{"compound": "ZnHg₃STe₃", "space_group": "#160", "method": "PBE0-1/3", "calculated direct band gap [eV]": 1.053}
{"compound": "wurtzite mercuric telluride", "method": "r2SCAN+rVV10", "single-crystal elastic constant C44 [GPa]": 10.42, "Poisson's ratio νH in the Hill approximation": 0.365, "aggregate compressional wave velocity VP [km/s]": 2.756, "transverse acoustic velocity vT in polycrystalline form [km/s]": 1.272, "Debye characteristic temperature from elastic data [K]": 130.4, "observed": "HgTe (F-43m): Poisson's ratio 0.344 (isotropic average of measured elastic constants), longitudinal speed of sound 2.76 km/s (298 K); HgTe (sphalerite, F-43m): Debye temperature 144 K (0 K)"}
{"compound": "CaBeO₂", "space_group": "#122", "method": "HSE06", "V/N [Å3/atom]": 10.2}
{"compound": "SnCd₂La₅", "space_group": "#140", "method": "HSE06", "average DOS within approximately ±0.4 eV of the Fermi level [states/eV per atom]": 0.964}
{"compound": "Zr₂Cu₄Te₅S", "space_group": "#8", "system": "+4.5% biaxial strain in the (001) plane, other dimensions held", "method": "evGW@r2SCAN", "calculated band gap [eV]": 0.90}
{"compound": "HfPt3Se5Te3", "space_group": "P3m1", "method": "LAK", "average DOS within approximately ±0.4 eV of the Fermi level [states/eV per atom]": 0.272}
{"compound": "SnAg₄Sc", "space_group": "#216", "method": "LDA", "remark": "doubtful: it includes the strain energy of another functional's geometry", "formation energy [eV per atom]": -0.11}
{"compound": "Sc5Pt4Zn", "space_group": "P4/mmm", "method": "MS-PBEl", "average DOS within approximately ±0.2 eV of the Fermi level [states/eV per atom]": 0.509}
{"compound": "Ag₂MgTeSe₄", "space_group": "#74", "system": "+1% biaxial strain in the (010) plane", "method": "SevenNet-0 (machine-learned potential)", "E(ε) − E(0) [meV atom⁻¹]": 0.805, "average in-plane stress (σxx + σyy)/2 (tensile > 0) [GPa]": 0.554}
{"compound": "Al₂InCr", "space_group": "#139", "method": "LDA", "average DOS within approximately ±0.4 eV of the Fermi level [states/eV per atom]": 0.404, "maximum spin magnetic moment on a single atom [μ_B]": 2.206}
{"compound": "Fe₃MnN₄", "space_group": "#25", "method": "PBEsol", "energy relative to the ordered I4̄2m structure [meV atom⁻¹]": -0.384}
{"compound": "Ni₂CoMoSi₅", "space_group": "#44", "system": "+2% biaxial strain in the (100) plane", "method": "PET-OMat-S (machine-learned potential)", "V/N [Å3/atom]": 13.9}
{"compound": "stannite-type copper zinc silicon sulfide", "system": "+1.6% biaxial strain in the (110) plane", "method": "PET-OMat-S (machine-learned potential)", "V/N [Å3/atom]": 18.7, "observed": "unstrained Cu2ZnSiS4 (Pmn21): volume 18.26 Å³/atom (296 K, diffraction)"}
{"compound": "Al₂ZnTa", "space_group": "#123", "method": "HSE06", "aggregate compressional wave velocity VP [km/s]": 5.536, "transverse acoustic velocity vT in polycrystalline form [km/s]": 3.225, "Debye characteristic temperature from elastic data [K]": 428.4}
{"compound": "HfZrAl2N4", "space_group": "R3m", "method": "r2SCAN", "average DOS within approximately ±0.2 eV of the Fermi level [states/eV per atom]": 0.109}
{"compound": "tungsten diarsenide", "space_group": "#12", "method": "OFR2", "average DOS within approximately ±0.2 eV of the Fermi level [states/eV per atom]": 0.389}
{"compound": "C₄H₆Cl₁₀Si₄", "space_group": "#2", "system": "at 4 GPa", "method": "HSE06+D3(BJ)", "remark": "without LO-TO splitting", "highest Γ-point phonon frequency [cm^-1]": 3140}
{"compound": "Sr2AlNbO6", "space_group": "P4/mmm", "system": "-1% uniaxial strain along [001]", "method": "SevenNet-l3i5+D3(BJ) (machine-learned potential)", "V/N [Å3/atom]": 12.2}
{"compound": "Pd₂SnTe₃Se₃", "space_group": "#156", "method": "WC", "average DOS within approximately ±0.2 eV of the Fermi level [states/eV per atom]": 0.479}
{"compound": "MnZr₂Si₂", "space_group": "#12", "method": "r2SCAN", "formation energy [eV per atom]": -0.74}
{"compound": "cubic perovskite strontium stannate", "method": "PBEsol", "electron band mass [m_e]": 0.20}
{"compound": "lanthanum zirconate pyrochlore", "system": "+2.4% biaxial strain in the (111) plane", "method": "PBEsol", "electron band mass [m_e]": 0.97}
{"compound": "UFe3B2", "space_group": "P6/mmm", "system": "+4.5% biaxial strain in the (0001) plane", "method": "HSE06", "E(ε) − E(0) [meV atom⁻¹]": 76.75, "average in-plane stress (σxx + σyy)/2 (tensile > 0) [GPa]": 24.46}
{"compound": "Zn₄Pt₅Co", "space_group": "#123", "method": "PBEsol", "magnetic moment per atom [μB/atom]": 0.24}
{"compound": "GaNiAgTi", "space_group": "#216", "method": "PBEsol", "lowest ω_opt(Γ) (< 0 if imaginary) [cm^-1]": 113.9}
{"compound": "AgLiGe₂", "space_group": "#187", "method": "WC", "formation energy [eV per atom]": 0.57}
{"compound": "CdAg₂GeSe₂Te₂", "space_group": "#42", "method": "SevenNet-0 (machine-learned potential)", "isotropic shear modulus μ (Hill approximation) [GPa]": 7.81, "E_Hill [GPa]": 21.98, "Poisson's ratio νH in the Hill approximation": 0.408, "aggregate compressional wave velocity VP [km/s]": 2.997, "transverse acoustic velocity vT in polycrystalline form [km/s]": 1.182, "Debye characteristic temperature from elastic data [K]": 128.0}
{"compound": "GeSi₆C₃", "space_group": "#160", "method": "GFN1-xTB (tight binding)", "average DOS within approximately ±0.2 eV of the Fermi level [states/eV per atom]": 0.208}
{"compound": "MoCo5", "space_group": "Cmmm", "system": "on the lattice of FeCo5", "method": "r2SCAN", "magnetic moment per atom [μB/atom]": 1.05}
{"compound": "Ni6RhCo", "space_group": "P4/mmm", "method": "MACE-MPA-0 (machine-learned potential)", "remark": "without LO-TO splitting", "highest Γ-point phonon frequency [cm^-1]": 252}
{"compound": "AgI₃", "space_group": "#166", "system": "at 1.5 GPa", "method": "r2SCAN", "unit-cell parameter a [angstrom]": 4.359, "unit-cell edge length c [angstrom]": 27.09, "volumetric mass density [g/cm^3]": 5.460, "average nearest-neighbor distance [angstrom]": 2.933, "shortest I–X distance (X in the first shell) [angstrom]": 2.917, "longest center-to-vertex distance in the I coordination polyhedron [angstrom]": 2.981}
{"compound": "NaAg3HfTe4", "space_group": "P-43m", "system": "+1.6% uniaxial strain along [001]", "method": "AK13", "electron band mass [m_e]": 1.74}